DFT results

PBEsol gives MnLi in #221 (in the MnV lattice) a theoretical band gap of 0.00 eV.
r2SCAN gives ScMnCo in #74 (shear strain of +2.25% between the [010] and [001] directions) (remark: not the ground state) a magnetic moment of 0.82 μB per atom.
SevenNet-l3i5 (machine-learned potential) gives Ta2O5 in #65 (under uniaxial strain of +2.4% in the [010] direction, other dimensions fixed) an energy relative to the unstrained cell of 8.791 meV/atom and a uniaxial stress, positive in tension of 8.007 GPa.
PBE gives Al3Ag in #221 a bulk modulus of 81 GPa.
PBEsol gives GeHf2N4 in P21/m (remark: without LO-TO splitting) a highest zone-center phonon of 886 cm⁻¹.
rev-vdW-DF2 predicts that Li4TaBiNb2O12 in #146 (under uniaxial strain of +3% in the [0001] direction) has an electron effective mass of 2.27 electron masses.
PBE predicts that MgZn6Se7 in #160 has an electron effective mass of 0.10 electron masses.
MACE-MPA-0 (machine-learned potential) predicts that Pd3Co3Si2Ge in #6 (shear strain of +2.25% between the [001] and [010] directions) has an energy relative to the unstrained cell of 1.634 meV/atom and a shear stress of 1.768 GPa.
PBE gives Hf2TiSe6 in #71 a magnetic moment of 0.07 μB per atom.
r2SCAN gives Ag2CuIn3Sn2 in #6 (remark: doubtful) a lattice constant c of 8.062 Å.
WC predicts that Au9In2Sn in #164 has a formation energy of -0.08 eV per atom.
SevenNet-0+D3(BJ) (machine-learned potential) gives AgYOS in #25 a bulk modulus of 79 GPa.
revPBE predicts that InGa6AlN8 in #111 ((001) biaxial strain, ε∥ = +2.4%, ε⊥ = 0) has a theoretical band gap of 1.27 eV.
HSE06@PBE gives Sr2CaMoO6 in #225 a theoretical smallest direct gap of 4.000 eV. In the lab, Sr2CaMoO6 (P21/c) shows an optical gap of 2.7 eV (at room temperature, from the onset of optical absorption).
PBEsol predicts that AlInN2 in #8 (remark: doubtful) has an electron effective mass of 0.19 electron masses.
PBE predicts that Ni3Ag3Al2 in Pmm2 (+2% biaxial strain in the (001) plane) has a density of states within about 0.2 eV of the Fermi level of 0.599 states/eV per atom, an energy relative to the unstrained cell of 5.484 meV/atom and a mean in-plane stress, positive in tension of 3.074 GPa.
BLYP gives Au2VCS in #187 a volume of 18.2 Å³ per atom.
RPBE predicts that C15 ZrCo2 in #227 (remark: doubtful: it includes the strain energy of another functional's geometry) has a formation energy of -0.26 eV per atom. As measured, it has a formation enthalpy of -107 kJ/mol (298 K, direct synthesis calorimetry).
PBE gives HgZnS2 in #156 (under uniaxial strain of -2% in the [11-20] direction) a mean transverse strain of 0.626 %.
r2SCAN gives LaGaO3 in #221 a Poisson's ratio (Hill average) of 0.257, a longitudinal speed of sound in a polycrystal of 7.074 km/s, a transverse speed of sound in a polycrystal of 4.047 km/s and an elastic Debye temperature of 589.6 K.
PET-MAD-S 1.6+D3(BJ) (machine-learned potential) gives CaF2 in #123 a volume of 13.4 Å³ per atom. In experiments on CaF2 (Fm-3m), the volume is 13.59 Å³/atom (diffraction).
PBE+SOC predicts that ZnSiSb2 in #123 (remark: doubtful) has a mean Fermi velocity of 10.21 10⁵ m/s.
r2SCAN predicts that AlSb has a bulk modulus of 56 GPa. When it is measured, the bulk modulus is 59.3 GPa (sphalerite, 300 K, from elastic constants, ultrasonic wave propagation).
HSE06@PBE gives a two-dimensional crystal of Bi2S3 a theoretical band gap of 1.69 eV.
PBE predicts that PtNiGeSi in #31 (under uniaxial strain of +3% in the [010] direction) has a longest distance from Ni to its first shell of neighbours of 3.181 Å and a mean transverse strain of -1.162 %.
TPSS gives HgZnSeTe in R3m a volume of 29.5 Å³ per atom.
r2SCAN predicts that GeO2 in #56 (ε_biax = +4.5% in the (001) plane) (remark: doubtful) has a hole mass (harmonic mean over directions) of 2.577 m_e and an energy relative to the unstrained cell of 27.84 meV/atom.
PBEsol gives V2SnGe in Pmmm (at 12 GPa) a volume of 14.6 Å³ per atom.
PBEsol predicts that rock-salt ScAs has a formation energy of -1.46 eV per atom. When it is measured, the formation enthalpy is -272.7 kJ/mol (NaCl type, 298 K).
PBEsol gives IrNiSi4 in P4/mmm a density of states within about 0.2 eV of the Fermi level of 0.181 states/eV per atom, a shear modulus (Hill average) of 52.15 GPa, a Young's modulus (Hill average) of 142.8 GPa, an elastic constant C11 of 265.6 GPa, an elastic constant C12 of 107.5 GPa and an elastic constant C13 of 161.9 GPa.
MACE-MPA-0 (machine-learned potential) gives Fe2CoNi in #123 a bulk modulus of 181 GPa.
PBE predicts that Ca5Co17Ge6Si2 in #38 has a magnetic moment of 0.39 μB per atom.